[r²SCAN] IrAsTe (Pmn21), biaxially strained by -2% in the (100) plane: volume per atom = 20.1 Å3/atom
[SevenNet-l3i5 (machine-learned potential)] ZrIrAuAl (F-43m): volume per atom = 17.0 Å3/atom
[MACE-MPA-0 (machine-learned potential)] Cd2YPO6 (R-3): volume per atom = 11.7 Å3/atom
[PBEsol+D3] CdIn2SiO6 (R-3): volume per atom = 11.3 Å3/atom
[SG4] α-VIr: volume per atom = 13.4 Å3/atom; vs experiment: volume = 13.67 Å³/atom (diffraction)
[rVV10] Nb3Te2 (I4/mmm), biaxially strained by +1% in the (001) plane: volume per atom = 23.7 Å3/atom
[PET-OMAD-S (machine-learned potential)] B2PSb (R3m): volume per atom = 14.6 Å3/atom
[SevenNet-l3i5+D3(BJ) (machine-learned potential)] CaClI (C2/m): volume per atom = 33.7 Å3/atom
[PBEsol] NbAg5 (P4/mmm): volume per atom = 16.7 Å3/atom
[SevenNet-0 (machine-learned potential)] ScCu4In (F-43m): volume per atom = 14.8 Å3/atom
[LDA] CoBiTe (Pmn21): volume per atom = 21.5 Å3/atom
[HSE12s] AgCuGa4 (P4/mmm): volume per atom = 18.0 Å3/atom
[PET-OMat-S (machine-learned potential)] MgCd3S2Se2 (Fmm2): volume per atom = 27.2 Å3/atom
[HSE12] Mg2Pd3Sn (C2/m): volume per atom = 16.4 Å3/atom
[HSE06] PtB (P63/mmc): volume per atom = 10.9 Å3/atom; vs experiment: volume = 9.91 Å³/atom (diffraction)
[r²SCAN] Al5N2As3 (R3m): volume per atom = 17.4 Å3/atom
[PBEsol] InZrCu4 (F-43m): volume per atom = 14.3 Å3/atom
[HSE06] Rb6Au4BrCl (I4/mmm): volume per atom = 36.0 Å3/atom
[PBEsol] HfZrV2Ge2 (I4mm): volume per atom = 16.3 Å3/atom
[r²SCAN] Cu2HgGeSe2Te2 (Fmm2): volume per atom = 25.9 Å3/atom
[PBEsol] MgInAlO4 (R3m), +2% uniaxial strain parallel to [0001]: volume per atom = 11.3 Å3/atom
[HISS] Ta3W2Ti (Cmm2): volume per atom = 17.1 Å3/atom
[PBEsol] MgYScPt2 (I-4m2), biaxially strained by +0.5% in the (001) plane: volume per atom = 20.4 Å3/atom
[SCAN+rVV10] LuHfGe4 (Pm) (remark: doubtful: the cell isn't fully relaxed): volume per atom = 18.1 Å3/atom
[MACE-MPA-0 (machine-learned potential)] Al4CN2O (I-42m): volume per atom = 11.1 Å3/atom
[HSE06] Y3GaSe2 (Immm), biaxially strained by -1% in the (001) plane: volume per atom = 24.2 Å3/atom
[HSE06] κ-Co3AlC: volume per atom = 9.8 Å3/atom
[PET-MAD-S 1.6 (machine-learned potential)] YZrAl4 (F-43m): volume per atom = 18.6 Å3/atom
[rMS-RPBEl] Sr2AgAl (C2): volume per atom = 34.1 Å3/atom
[PBEsol] NbWVC3 (Amm2): volume per atom = 10.2 Å3/atom
[r²SCAN] Ir2PdPtO8 (Immm): volume per atom = 10.8 Å3/atom
[r2SCAN+rVV10+SOC] NbF4 (I4/mmm): volume per atom = 12.9 Å3/atom